First-principles data

1T-HfS2 in P-3m1, -0.5% biaxial strain in the (0001) plane
functional: PBE+D3(BJ)
mean atomic volume: 21.3 Å³ per atom

CrB-type CuZr, biaxial ε_∥ = +1.5%, (100) plane
functional: rev-vdW-DF2
mean atomic volume: 17.7 Å³ per atom

cubic BaTiO3 in #221, starting from the Pm-3m structure
functional: rigid-ion Morse (force field)
mean atomic volume: 12.8 Å³ per atom
experiment: volume = 12.86 Å³/atom (diffraction)

NaCd2 in Fd-3m
functional: SevenNet-l3i5 (machine-learned potential)
mean atomic volume: 25.7 Å³ per atom